Calculated properties

tetragonal Zn₂LaGe₂ (I4/mmm) was studied in r2SCAN, where its atomic volume equals 19.9 Å³ per atom. rhombohedral W₃HfRb₂O₁₂ (R3̄m) was studied in r2SCAN, where its atomic volume equals 15.6 Å³ per atom. Within r²SCAN+rVV10, Na2AgPSe4 (I-4) is found to have an atomic volume of 24.9 Å³ per atom. CaHf2N3 (Immm) was studied in r2SCAN, where its atomic volume equals 14.0 Å³ per atom. LaFe4Zn8 (I4/mmm) was studied in r2SCAN, where its atomic volume equals 15.2 Å³ per atom. C14H13CuN2O6P (P-1) was studied in r²SCAN+rVV10, where its atomic volume equals 9.3 Å³ per atom. Within r2SCAN, hexagonal Zn₃Rh₂Ba (P6/mmm) is found to have an atomic volume of 18.9 Å³ per atom. Within r²SCAN+U, triclinic CuCo₂As₂O₈ (P1̄) is found to have an atomic volume of 12.0 Å³ per atom. CsYGeBr6 (P312) was studied in r²SCAN+rVV10, where its atomic volume equals 39.7 Å³ per atom. orthorhombic MnLiRb₂Br₅ (Cmc2₁) was studied in r²SCAN+U+rVV10, where its atomic volume equals 30.8 Å³ per atom. tetragonal In₃TiZr₁₂ (P4/mmm) was studied in r2SCAN, where its atomic volume equals 22.2 Å³ per atom. KNa3Pa2S6 (C2/m) was studied in r2SCAN, where its atomic volume equals 25.0 Å³ per atom. monoclinic Bi₅Pt₂Sr₄ (P2/m) was studied in r²SCAN+rVV10, where its atomic volume equals 31.0 Å³ per atom. Within r2SCAN, orthorhombic As₂O₅ (P2₁2₁2₁) is found to have an atomic volume of 12.2 Å³ per atom. Experimentally, As2O5 (P212121) has a volume of 12.07 Å³/atom (diffraction). Within r2SCAN, cubic Co₇Zr₄Si₆ (Im3̄m) is found to have an atomic volume of 13.4 Å³ per atom. Within r2SCAN, Pd4Au4Sn (I4/mmm) is found to have an atomic volume of 16.7 Å³ per atom. Within r²SCAN+U, PbNi2ScO6 (R3) is found to have an atomic volume of 11.0 Å³ per atom. Within r2SCAN, monoclinic Ba₂AgB₂O₆ (C2/m) is found to have an atomic volume of 14.3 Å³ per atom. Within r2SCAN, tetragonal IrMgSrGe₂ (I4̄m2) is found to have an atomic volume of 20.2 Å³ per atom. Na2DyIO6 (P21/c) was studied in r2SCAN, where its atomic volume equals 12.6 Å³ per atom. Within r²SCAN+rVV10, AcBr2F (R3m) is found to have an atomic volume of 28.8 Å³ per atom. hexagonal Ga₃CuY₃Ge₂ (P6̄2m) was studied in r2SCAN, where its atomic volume equals 19.6 Å³ per atom. trigonal ordered SrNi₂Sn₀.₅Si₀.₅ (P3̄m1) was studied in r2SCAN, where its atomic volume equals 20.0 Å³ per atom. Within r2SCAN, tetragonal CuPd₄Y₂Sb₃ (P4̄m2) is found to have an atomic volume of 20.5 Å³ per atom.